## trigonal Tc2CaO8 (P-3m1, no. 164)
HSE06 results
calculated smallest direct band-gap energy Eg,dir: 4.61 eV
calculated band-gap energy (incl. SOC): 4.55 eV

## CsDyZnS3 (Cmcm)
HSE06 results
remark: 4f levels left out
calculated smallest direct band-gap energy Eg,dir: 3.67 eV
lab value: band gap = 3.84 eV